{"compound": "SnZn2O4", "space_group": "P4122, no. 91", "method": "r²SCAN+rVV10", "bulk modulus [GPa]": 169, "experiment": "SnZn2O4 (inverse cubic spinel, Fd-3m): bulk modulus = 150 GPa (300 K, high-pressure synchrotron powder XRD)"}
{"compound": "Al9Cu2Sr", "space_group": "I41/amd, no. 141", "method": "r2SCAN", "root-mean-square Fermi velocity [10⁵ m/s]": 5.84, "plasma frequency along a [eV]": 3.75, "plasma frequency along b [eV]": 3.75, "plasma frequency along c [eV]": 5.51}
{"compound": "ordered Hf0.5Ti0.5Ru", "space_group": "Fm-3m, no. 225", "method": "r2SCAN", "density [g/cm³]": 11.35, "energy above competing phases [meV/atom]": 35, "cohesive energy [eV/atom]": 6.73, "states at Fermi level [per eV per atom]": 0.16}
{"compound": "MgCl2·2H2O", "space_group": "C2/m, no. 12", "method": "r²SCAN+rVV10", "density [g/cm³]": 1.99, "energy above competing phases [meV/atom]": -5, "cohesive energy [eV/atom]": 3.68}
{"compound": "CsCl-type IrSc", "method": "RPA on RPBE's orbitals, for r²SCAN's lowest face", "surface energy by the RPA [J/m²]": 2.42}
{"compound": "La9Al5Se21", "space_group": "R3", "method": "HSE06", "formation energy [eV per atom]": -1.9}
{"compound": "Zn26CdO27", "space_group": "F-43m, no. 216", "method": "HSE06", "volume [Å³ per atom]": 12}
{"compound": "WNi4", "space_group": "I4/m", "method": "r2SCAN", "net magnetic moment [μB per atom]": 0.0}
{"compound": "Ti5TaCo4", "space_group": "P4/mmm", "method": "r2SCAN", "calculated band gap [eV]": 0.0}
{"compound": "(001)-oriented Ta2LaGe2 surface", "space_group": "I4/mmm, no. 139", "method": "r2SCAN", "adsorption energy of F by r2SCAN [eV]": -2.209}
{"compound": "(0001)-oriented AlGeSe surface", "space_group": "R-3m, no. 166", "method": "r²SCAN+rVV10", "semilocal electron affinity [eV]": 3.48, "semilocal ionisation energy [eV]": 4.56}
{"compound": "ordered CrHf0.125Ti0.875F6", "space_group": "I4/mmm, no. 139", "method": "r²SCAN+U", "formation energy [eV per atom]": -3.3}
{"compound": "Ga7SbSi8O28", "space_group": "P1, no. 1", "method": "HSE06", "calculated band gap with spin-orbit coupling [eV]": 4.26}
{"compound": "(010)-oriented OsY2C2 surface", "space_group": "Pnma, no. 62", "method": "r2SCAN", "surface energy [J/m²]": 1.4}
{"compound": "Ca3BN3", "space_group": "P4/mmm, no. 123", "method": "HSE06", "calculated band gap [eV]": 1.3}
{"compound": "CuGePS", "space_group": "R3m, no. 160", "method": "HSE06", "formation energy [eV per atom]": -0.3}